First-principles data

compound, space group, theory, cell volume per atom [Å³ per atom], lab value
CdS, P42/mnm, r2SCAN, 26.6, CdS (F-43m): volume = 24.81 Å³/atom (diffraction)